GdTaO4 (gadolinium orthotantalate) [P2/c] by DFT-r2SCAN → equilibrium crystal shape (ECS) elongation 1.43, flatness of the Wulff polyhedron 1.184, relative area of the most exposed facet family in the Wulff construction 42 %, Wulff-shape surface energy Σγ_hkl A_hkl/ΣA_hkl 1.02 J m⁻², E_form (5 nm NP) -3.403 eV per atom, sphericity of the equilibrium crystal shape 0.88
beta-Ca2SiO4 [P21/c] by DFT-r2SCAN → G-modulus 56 GPa, Young's modulus E 145 GPa; vs experimental value: Ca2SiO4 (phase not stated): Young's modulus 140 GPa
YMnAl (101) [Imma] by DFT-r2SCAN → γ_surf 1.48 J m⁻²
ScFe2SiC [Cmcm] by DFT-r2SCAN → crystal density 5.27 g/cm^3, energy relative to the most stable decomposition products 7 meV per atom, cohesive energy per atom 5.55 eV per atom, N(EF) 0.36 per eV per atom
SrRu3O9 [P6/mmm] by DFT-r2SCAN → crystal density 5.18 g/cm^3, energy relative to the most stable decomposition products 173 meV per atom, cohesive energy per atom 4.82 eV per atom, N(EF) 0.37 per eV per atom
Ti2ZnN [Cmcm], (010) surface by RPBE → energy of hydrogen adsorption with the revised Perdew–Burke–Ernzerhof (RPBE) functional -0.481 eV
rock salt lead polonide by r²SCAN+rVV10 → crystal density 9.51 g/cm^3, energy relative to the most stable decomposition products -144 meV per atom, cohesive energy per atom 3.10 eV per atom; vs experimental value: density 9.6 g/cm³ (halite)
TbNi4Cu [P-6m2] by DFT-r2SCAN (remark: 4f moments left out) → magnetic moment 0.21 Bohr magnetons per atom
TlHoTe4 [P4/nbm] by r²SCAN+rVV10 → bulk elastic modulus 38 GPa
Sc2Ir5GeB2 (111) [P4/mbm] by DFT-r2SCAN → γ_surf 2.19 J m⁻²
Bi3FeO6 (110) [Cmc2_1] by band alignment (HSE06, as a correction to r²SCAN) (remark: the crystal distorts in a learned potential) → ΔEc relative to InP (HSE06) 1.43 eV, hole barrier height Φh from InP (HSE06) 0.29 eV, limiting energy barrier from InP at the lowest-energy facet with the HSE06 hybrid functional 0.29 eV
ErTa3C4 [Cmmm], neutral C vacancy by DFT-r2SCAN (remark: 4f moments left out) → change in net magnetic moment per vacancy 0.00 μB
KPrSe2 [R-3m] by r²SCAN+rVV10 → crystal density 4.52 g/cm^3, energy relative to the most stable decomposition products -153 meV per atom
Y2MoO6 [P2_12_12_1] by DFT-r2SCAN → ΔHf -3.17 eV per atom
Ca13Au7 [R-3] by DFT-r2SCAN → crystal density 4.70 g/cm^3, energy relative to the most stable decomposition products 122 meV per atom, cohesive energy per atom 3.10 eV per atom, N(EF) 0.76 per eV per atom
Y2P4O13 [C2/c] by r²SCAN+rVV10 → crystal density 3.49 g/cm^3, energy relative to the most stable decomposition products 21 meV per atom, cohesive energy per atom 6.08 eV per atom
1T-tantalum disulphide (0001) [P-3m1] by DFT-r2SCAN → WF 5.17 eV; vs experimental value: TaS2 (P-3m1): work function 5.2 eV
InSn3Bi (001) [P2_1/m] by RPBE → γ_surf 0.20 J m⁻²
hexagonal GST147, cobalt interstitial (Co_i) by r²SCAN+rVV10, against HSE06's band edges → donor ionization energy 0.26 eV, acceptor charge transition level referenced to the VBM 0.25 eV, distance of the deepest charge transition level from the closer band edge 0.25 eV
barium tetragermanate-type BaSi4O9 [P321] by DD-r²SCANH with spin-orbit coupling → calculated band gap 8.40 eV
Ag5Cd8 (100) [I-43m] by DFT-r2SCAN → γ_surf 0.84 J m⁻²
CaLaCu4 [Imm2] by DFT-r2SCAN → bulk elastic modulus 64 GPa
ErBiO3 [R3c], (11-23) surface by r²SCAN+rVV10 → γ_surf 1.18 J m⁻²
PtGa (112) [P4/mmm] by DFT-r2SCAN (remark: perhaps lowered by a distortion) → γ_surf 0.49 J m⁻²